First-principles data

## YGaH2 (Cmcm, no. 63)
r2SCAN+rVV10 results
calculated band gap: 0.00 eV

## SnSeS (R3m, no. 160)
HSE06+D3 results
calculated band gap: 1.26 eV
measured: SnSeS (alloy, P-3m1): band gap 1.59 eV (nanostructure, diffuse reflectance)

## V3Co2PN (P3m1, no. 156)
r2SCAN results
calculated band gap: 0.00 eV

## LuCuO2 (P63/mmc, no. 194)
an optimally tuned hybrid with spin-orbit coupling results
calculated band gap: 4.61 eV

## Ag5In12Sn (I422, no. 97)
r2SCAN results
calculated band gap: 0.00 eV

## Y2NbN3 (P63/mmc, no. 194)
r2SCAN results
calculated band gap: 0.00 eV

## Y3Ir5Cu (P-3m1)
r2SCAN results
calculated band gap: 0.00 eV

## La3AlTiS7 (P63, no. 173)
HSE06 results
calculated band gap: 1.25 eV

## ScBeCF (R-3m, no. 166)
rev-vdW-DF2 results
calculated band gap: 1.31 eV

## V2O5 (P21/c, no. 14)
r2SCANh results
calculated band gap: 2.69 eV
measured: V2O5 (Pmmn): band gap 2.17 eV

## Ba3AsN (P63/mmc, no. 194)
HSE06 results
calculated band gap: 1.46 eV

## Lu2Mg2BeHfTi2O12 (I41/acd)
HSE06 results
calculated band gap: 4.22 eV